Simulation summary

| crystal | symmetry | system | theory | result | measured |
|---|---|---|---|---|---|
| NbPdGa | P63/mmc | - | HSE06 | incompressibility 181 GPa | - |
| SnSi₃ | P4̄m2 | +1.5% uniaxial strain along [100] | revM11 | calculated Eg 4.41 eV | - |
| NbMo₅PtAg | Pmm2 | - | HSE12s+SOC | electronic density of states near the Fermi level (within about 0.2 eV) 0.755 states/eV per atom | - |
| MgYScPt₂ | I4̄m2 | +1.5% biaxial strain in the (001) plane, other dimensions held | HSE06 | calculated Eg 0.00 eV | - |
| BaIn2Ga2 | I4/mmm | at 6 GPa | MS1 | cell volume per atom 23.2 Å^3/atom | - |
| CuAlSTe | Cc | - | SevenNet-0 (machine-learned potential) | formation energy per atom -0.55 eV per atom | - |
| Zr₄RuAlN₂ | P6̄m2 | - | PET-MAD-S 1.6 (machine-learned potential) | formation energy per atom -1.15 eV per atom | - |
| SrAl2H2 | P-3m1 | - | PET-OMAD-S (machine-learned potential) | cell volume per atom 16.0 Å^3/atom | volume 16.75 Å³/atom (diffraction) |
| LiZrCu₄ | F4̄3m | - | PET-OMat-S (machine-learned potential) | lowest zone-centre optic mode frequency (negative when imaginary) 104.4 cm^-1 | - |
| MgMoRh₂ | P4/mmm | - | r²SCAN | cell volume per atom 14.7 Å^3/atom | - |
| Sn₃GeS₆Se₂ | P3m1 | - | rVV10 | cell volume per atom 23.7 Å^3/atom | - |
| ZrNb₂ReS₈ | P3m1 | -1.6% biaxial strain in the (0001) plane | HISS | maximum atom-resolved spin moment 0.651 Bohr magnetons | - |
| GeBiSe₃ | P3̄1m | - | optPBE-vdW | cell volume per atom 29.6 Å^3/atom | - |
| D022 VPt₃ | I4/mmm | +3% biaxial strain in the (100) plane | HSE06 | magnetic moment 0.30 μB per atom | unstrained VPt3 (I4/mmm): saturation moment per atom 0.025 μB (4.2 K, high-field magnetization to 150 kOe) |
| Pb2CdSnSe4 | R3m | +0.8% uniaxial strain along [0001] | HSE06 | lowest zone-centre optic mode frequency (negative when imaginary) 24.65 cm^-1 | - |
| Rb₂PdF₂Cl₂ | Pmm2 | - | PBEsol | formation energy per atom -1.79 eV per atom | - |
| CrPbS2 | R-3m | - | HSE06 | cell volume per atom 22.0 Å^3/atom | - |
| LaGaSe₂ | P2₁ | +3% biaxial strain in the (001) plane, other dimensions held | HSE06 | calculated Eg 1.14 eV | - |
| Tl₃BiSe₃ | R3m | - | PET-OMAD-S (machine-learned potential) | C44 8.61 GPa; νH 0.331; polycrystalline longitudinal elastic wave velocity vl 2.002 km/s; aggregate shear-wave velocity VS 1.006 km/s; θD from the mean sound velocity 108.9 K | - |
| SrIrRhB₂ | I4̄m2 | - | HSE12s | incompressibility 108 GPa | - |
| AlB3AsSb3 | Pmm2 | - | LDA | cell volume per atom 18.6 Å^3/atom | - |
| cubic In₂O₃ | - | -1.2% biaxial strain in the (001) plane | PBEsol | cell volume per atom 13.0 Å^3/atom | unstrained In2O3 (Ia-3): volume 12.94 Å³/atom (diffraction) |
| TiP₂S₆ | R3 | - | r2SCAN+D3(BJ)-ATM | effective mass of electrons 1.66 m0 | - |
| Sc4PSb3 | Cmmm | - | MACE-MPA-0 (machine-learned potential) | Voigt–Reuss–Hill shear modulus 42.08 GPa; Hill-averaged Young's modulus 105.4 GPa; νH 0.253; polycrystalline longitudinal elastic wave velocity vl 5.029 km/s; aggregate shear-wave velocity VS 2.894 km/s; θD from the mean sound velocity 332.6 K | - |